Computed values

According to r2SCAN+U, K3VO4 in Pnma has a formation energy from the elements of -2.3 eV/atom.
At the PBEsol level, Zn2HfTiN4 in Cc shows a formation energy from the elements of -1.0 eV/atom.
According to HSE06, ZnGe3As2 in I-4m2 has a formation energy from the elements of -0.1 eV/atom.
According to r2SCAN, K10Ge(PO4)4 in P1 has a formation energy from the elements of -2.3 eV/atom.
At the r2SCAN level, ScTc2 in I4/mmm shows a formation energy from the elements of -0.2 eV/atom.
At the r2SCAN level, Zr2O in Imma shows a formation energy from the elements of -1.9 eV/atom.
According to r2SCAN+rVV10, CaBeSi in P63/mmc has a formation energy from the elements of -0.4 eV/atom.
At the r2SCAN level, cesium tungstate in C2/m shows a formation energy from the elements of -2.4 eV/atom.
According to r2SCAN+rVV10, potassium trifluoromethoxide in P-3m1 has a formation energy from the elements of -2.1 eV/atom.
At the PBEsol level, GaHf5N8 in F-43m shows a formation energy from the elements of -1.4 eV/atom.
At the r2SCAN+rVV10 level, Cd3Se4 in P-42_1m shows a formation energy from the elements of -0.6 eV/atom.
According to r2SCAN+rVV10, praseodymium oxysulfide in I4/mmm has a formation energy from the elements of -3.3 eV/atom. In experiments on Pr2O2S (P-3m1), the formation enthalpy is -1743 kJ/mol (powder, average of compiled experimental values).